| Formula | Symmetry | Case | Theory | Remark | Result | measured |
|---|---|---|---|---|---|---|
| HfTa2VO8 | C222 | - | MS2 | - | average DOS within approximately ±0.4 eV of the Fermi level 0.249 states/eV per atom; spin polarization ratio near the Fermi energy 79.46 %; maximum local spin moment 2.373 μB | - |
| KAg2TlSe2 | P-3m1 | - | r2SCAN | - | lowest optical-branch frequency at the BZ center (negative for an imaginary mode) 42.49 cm^-1 | - |
| Ba2BiAsO6 | Fm-3m | - | HSE06 | - | formation energy per atom -2.00 eV/atom | - |
| Sr3WSe6 | C2/m | - | LAK | - | strong-absorption onset (α = 10 μm⁻¹) 0.765 eV; R at 589 nm 22.26 %; RI at 589 nm 1.705; imaginary part of the refractive index at 589 nm 1.207; RI at 193 nm 1.841; imaginary part of the refractive index at 193 nm 1.885 | - |
| Ba2LaRuO6 | R-3 | +1.6% uniaxial strain parallel to [1-100] | HSE06 | - | maximum local spin moment 2.196 μB; elastic strain energy 0.884 meV/atom; applied uniaxial stress (σ > 0 for tension) 1.629 GPa | unstrained Ba2LaRuO6 (P-1): ordered moment 1.96 μB (powder, for Ru, neutron diffraction) |
| WPt5Pd2 | Fmmm | - | EAM (force field) | - | atomic volume 15.3 Å³/atom | - |
| Ti5Cu6Al | Immm | +0.8% biaxial strain in the (010) plane | EAM (force field) | doubtful: it relaxed to a cell whose proportions differ from the given one's by over 8% | atomic volume 14.7 Å³/atom | - |
| ordered Hf0.5Ti0.5SiO4 | I-4m2 | - | PBEsol | - | static dielectric constant κ 16.9 | - |
| HfSiO4 | F-43m | +2.4% strain along the [110] axis, no transverse cell relaxation | evGW0@r2SCAN | - | calculated bandgap 7.37 eV | unstrained HfSiO4 (amorphous): band gap 6.0 eV |
| Au2SnS2Se | Cmc21 | - | PBEsol | without LO-TO splitting | highest Γ-point phonon frequency 372 cm^-1 | - |
| CuInSe2 | R-3m | - | HSE06 | - | formation energy per atom -0.38 eV/atom | CuInSe2 (I-42d): formation enthalpy -200 kJ/mol |
| BaPtSi3 | I4mm | -4.5% biaxial strain in the (001) plane | r2SCAN | - | lowest optical-branch frequency at the BZ center (negative for an imaginary mode) 123.5 cm^-1 | - |